Computed values

PBEsol run on TaCr3Si4 (space group R3) finished: density of electronic states g(E) within roughly 0.2 eV on either side of the Fermi level = 0.875 states/eV per atom
LDA run on Ti2Ni2AlP (space group R3m) finished: formation energy = -0.76 eV atom⁻¹
AM05 run on stishovite (O2Si) (space group P4_2/mnm, no. 136) finished: average volume per atom = 7.9 Å3/atom; vs lab value: volume 7.77 Å³/atom (diffraction)
PBE+D3 run on SbTe3 (space group R3m) finished: density of electronic states g(E) within roughly 0.2 eV on either side of the Fermi level = 0.644 states/eV per atom, average Fermi velocity = 7.488 10⁵ m/s
LDA run on Sb2STe2 (space group R3m) finished: directional harmonic mean hole mass ⟨1/m_h*⟩⁻¹ = 0.254 m0
MACE-MPA-0 (machine-learned potential) run on rhombohedral AgCu2Ni (space group R3m, no. 160), -1% uniaxial strain parallel to [0001] finished: average volume per atom = 13.3 Å3/atom
PBE+D2 run on L12 Ni3Mn (space group Pm-3m) finished: density of electronic states g(E) within roughly 0.2 eV on either side of the Fermi level = 0.989 states/eV per atom, average Fermi velocity = 2.683 10⁵ m/s, spin polarization near the Fermi level = 7.65 %, largest atomic spin magnetic moment = 3.104 μB; vs lab value: ordered moment 3.2 μB (for Mn, ordered alloy)
SevenNet-0+D3(BJ) (machine-learned potential) run on In6GaPAs6 (space group Imm2) finished: average volume per atom = 27.1 Å3/atom
PBE run on cubic GeO4Ti (space group F-43m, no. 216), constrained to the SnGeO4 lattice finished: ⟨d_NN⟩ = 1.813 Å, average nearest-neighbor distance at the 4-coordinate Ti site = 1.858 Å
PBEsol run on hexagonal BeNaSb (space group P6_3/mmc, no. 194), (0001) in-plane biaxial strain of -2.4% finished: perpendicular strain ε_⊥ along the (0001) normal = 1.160 %
CHGNet 0.3.0 (machine-learned potential) run on tetragonal AlNbO8Zr2 (space group I-4, no. 82), -3% strain along the [001] axis, no transverse cell relaxation finished: strain energy = 9.253 meV/atom, tension-positive uniaxial stress = -9.010 GPa
PBE+D3(BJ) run on pyrite-type P2Si (space group Pa-3, no. 205) finished: density of electronic states g(E) within roughly 0.4 eV on either side of the Fermi level = 0.118 states/eV per atom
EAM (force field) run on CoNi2Cu (space group C2/m), -2% biaxial strain in the (001) plane finished: average volume per atom = 11.0 Å3/atom
PBEsol run on tetragonal SiTeZr (space group P4/nmm, no. 129) finished: shear modulus (VRH average) = 55.40 GPa, Young's modulus (Voigt–Reuss–Hill average) = 133.1 GPa, elastic stiffness coefficient c11 = 200.7 GPa, elastic stiffness coefficient c12 = 54.09 GPa, elastic stiffness coefficient c13 = 58.30 GPa, elastic stiffness coefficient c33 = 59.22 GPa
rVV10 run on monoclinic CaCl4Zn (space group P2/m, no. 10) finished: formation energy = -1.92 eV atom⁻¹
r2SCAN run on GaAlNBi (space group Pmm2) (remark: doubtful) finished: average Fermi velocity = 7.633 10⁵ m/s